Simulation summary

Compound, Space group, Case, Theory, Remark, Computed band gap [eV], measured
monoclinic KSbTe2, C2/c, -, HSE06 hybrid DFT, -, 1.5, -
triclinic BiSb3Ge2O10, P1, -, r2SCAN+D3(BJ), -, 3.1, -
MgLa3O, Pm-3m, -, HSE12s, -, 0.0, -
tetragonal Sr2MnO2Cl2, I4/mmm, -, HSE06 hybrid DFT, -, 1.4, -
tetragonal ordered Ga0.25Al0.75P0.5Sb0.5, P-4m2, -, HSE06 hybrid DFT, -, 1.4, -
SnGeS4, Pc, -, PBEsol+D3(BJ), -, 1.4, -
tetragonal Ti3PtZn2, P4mm, -, HSE06 hybrid DFT, -, 0.0, -
orthorhombic PbSn2Se3, Immm, -, HLE17, -, 0.5, -
orthorhombic ordered SrPtSi2.5Ge0.5, Amm2, -, r2SCAN meta-GGA, -, 0.0, -
orthorhombic ordered Cd0.8Hg0.2S0.8Te0.2, Imm2, "+2% biaxial strain parallel to (001), zero out-of-plane strain", DFT (PBEsol), -, 0.2, -
trigonal Hg2Cd4SeTe5, P3m1, using the Hg2Zn4SeTe5 cell parameters, r2SCAN meta-GGA, doubtful: the gap is so narrow that the bands may be crossed or inverted, 0.1, -
gamma-InSe, R3m, "-2.4% strain along [11-20], no Poisson relaxation", r2SCAN+D3(BJ), -, 1.0, "unstrained InSe (rhombohedral, R3m): band gap = 1.32 eV (indirect)"
tetragonal Mg3BN3, P4/mmm, uniaxial [110] strain of -1.2%, HSE06 hybrid DFT, -, 1.3, -
tetragonal Ta3W2V, P4/mmm, -, HSE03, -, 0.0, -
zinc-blende BeS, -, "(110) biaxial strain, ε = +1.5%", TPSS, -, 3.2, unstrained BeS (F-43m): band gap = 5.5 eV
SrCaCl4, Cmmm, -, ωB97X, -, 11.3, -
kesterite Cu2ZnSnSe4, -, shear strain of +3% between the [110] and [001] directions, DFT (PBEsol), -, 0.0, unstrained Cu2ZnSnSe4 (I-4): band gap = 1.0 eV (direct)
rhombohedral ordered In0.5Al0.5P0.75As0.25, R3m, using the In2Ga2P3As cell parameters, DFT (PBEsol), -, 0.7, -
Sr2AgCd, Amm2, -, DFT (PBEsol), -, 0.0, -
monoclinic ordered LaHf0.5Zr0.5Ge, C2/m, -, HSE12s, -, 0.0, -
hexagonal La2Ni3Sn, P-6m2, using the La2Ni3Ge cell parameters, DFT (PBEsol), -, 0.0, -
hexagonal Zn3SeTe2, P6_3mc, -, r2SCAN meta-GGA, -, 1.1, -
tetragonal GeS2, I-42d, -, evGW@r2SCAN, -, 4.7, GeS2 (phase not stated): band gap = 3.4 eV
tetragonal HfV2Ga4, I4/mmm, -, r2SCAN+SOC, -, 0.0, "band gap = 0 eV (a metal, no gap)"
trigonal AgInRuH6, P312, -, HSE06 hybrid DFT, -, 1.6, -
tetragonal SrSn2, I4_1/amd, -, DFT-LDA, -, 0.0, -
C40 TaGe2, -, shear strain of +0.75% between the [0001] and [1-100] directions, HSE06 hybrid DFT, -, 0.0, "unstrained TaGe2 (C40, P6222): band gap = 0 eV (a metal, no gap)"
rhombohedral ordered Mg0.5Hg0.5S0.25Te0.75, R3m, -, HSE06 hybrid DFT, -, 0.2, -
hexagonal ScZrZn6, P-6m2, using the YZrZn6 cell parameters, HSE06 hybrid DFT, -, 0.0, -
tetragonal ordered NaIn0.5Ga0.5S2, I-4, -, MS-PBEl, -, 2.8, -
orthorhombic BeCd2Zn2Te5, Imm2, -, SCAN+rVV10, -, 1.4, -
orthorhombic HfVB4, Pmma, 2:2 superlattice, HSE06 hybrid DFT, -, 0.0, -